Compound  Space group  Case  experiment  Functional  Remark  Result
polar o-HfO₂ with 3.12% of the cations replaced by Sr and 1.56% of the O sites left vacant as compensation  -  (001) film at -1% biaxial strain, one quasi-random Hf31SrO63 cell  -  PBEsol  not checked against measurements  a 5.188 angstrom; lattice constant b 4.973 angstrom; c 5.099 angstrom
polar orthorhombic (Pca21) HfO2 with uncompensated vacancies on 3.12% of the O sites  -  stress-free, Hf32O62 cell  -  HSE06  not checked against measurements  a 5.243 angstrom; lattice constant b 5.032 angstrom; c 5.046 angstrom
perovskite BaZrO3 with 2 Ca for Ba in 8 formula units  -  one quasi-random cell, stress-free, space group Pmm2, pseudocubic axes a ≤ b ≤ c  -  r2SCAN+rVV10  not checked against measurements  lattice constant a 4.148 angstrom; lattice parameter b 4.154 angstrom; lattice constant c 4.161 angstrom; V_cell/Z 71.70 Å3
rutile TiO2 with 1 Lu for Ti and 1 interstitial H in 8 formula units  -  lowest arrangement found, stress-free, space group P1, the ideal rutile cell's axes a ≤ b  -  LDA  not checked against measurements  lattice constant a 4.535 angstrom; lattice parameter b 4.693 angstrom; lattice constant c 2.981 angstrom; V_cell/Z 31.70 Å3; largest absolute difference between a cell angle and 90° 2.0 deg
Ge₃Hf₅  P6₃/mcm, hexagonal  -  a = 7.865 Å (polycrystal, powder X-ray diffraction)  r2SCAN  -  lattice constant a 7.958 angstrom; lattice constant c 5.530 angstrom
polar o-ZrO₂ with 3.12% of the cations replaced by Ba and 1.56% of the O sites left vacant as compensation  -  (111) film at +2% biaxial strain, one quasi-random Zr31BaO63 cell  -  r2SCAN  not checked against measurements  a 5.356 angstrom; lattice constant b 5.117 angstrom; c 5.155 angstrom
C15 LuNi₂  -  -  a = 7.083 Å (diffraction)  r2SCAN  -  lattice constant a 7.003 angstrom
GaPd₂Y  Pnma, orthorhombic  axes c < b < a  -  r2SCAN  -  lattice constant a 7.359 angstrom; lattice parameter b 7.098 angstrom; lattice constant c 5.576 angstrom
rock-salt GaN co-doped with 8.33 at.% Mg and 8.33 at.% Zr (cation basis)  -  stress-free, one quasi-random Ga40Mg4Zr4N48 cell  -  LDA  not checked against measurements  a 4.233 angstrom
rutile cell of 8 TiO₂ formula units in which 1 Bi and 1 Ta occupy Ti sites  -  lowest arrangement found, stress-free, space group Cm, the ideal rutile cell's axes a ≤ b  -  r2SCAN+rVV10  not checked against measurements  lattice constant a 4.726 angstrom; lattice parameter b 4.726 angstrom; lattice constant c 3.056 angstrom; V_cell/Z 34.10 Å3; largest absolute difference between a cell angle and 90° 2.8 deg
Pca2_1 Hf₀.₅Zr₀.₅O₂:Si with 3.12% Si on the cation sublattice and 3.12% uncompensated O vacancies on the O sublattice  -  stress-free, one quasi-random Zr16Hf15SiO62 cell  -  LDA  not checked against measurements  a 5.195 angstrom; lattice constant b 4.975 angstrom; c 5.016 angstrom
cubic AlP  -  -  a = 5.46 Å (300 K)  PBEsol  -  lattice constant a 5.471 angstrom
BPd₃  Pnma, orthorhombic  axes c < a < b  a = 5.46, b = 7.56, c = 4.842 Å (diffraction, on the paper's own axes)  r2SCAN  -  lattice constant a 5.485 angstrom; lattice parameter b 7.636 angstrom; lattice constant c 4.857 angstrom
germanium-doped wurtzite Al₀.₇₅Sc₀.₂₅N (12.5% of the cation sites) with 4.17% compensating cation vacancies  -  stress-free, one quasi-random Al28Sc12Ge6N48 cell  -  LDA  not checked against measurements  a 3.217 angstrom; c 4.948 angstrom
half-Heusler NiSbZn  -  -  -  RPBE  -  lattice constant a 6.016 angstrom
HfO₂:(V,N) in the polar Pca2₁ phase, 3.12% cation-site V and 1.56% anion-site N  -  stress-free, one quasi-random Hf31VO63N cell  -  HSE06  not checked against measurements  a 5.255 angstrom; lattice constant b 5.025 angstrom; c 5.058 angstrom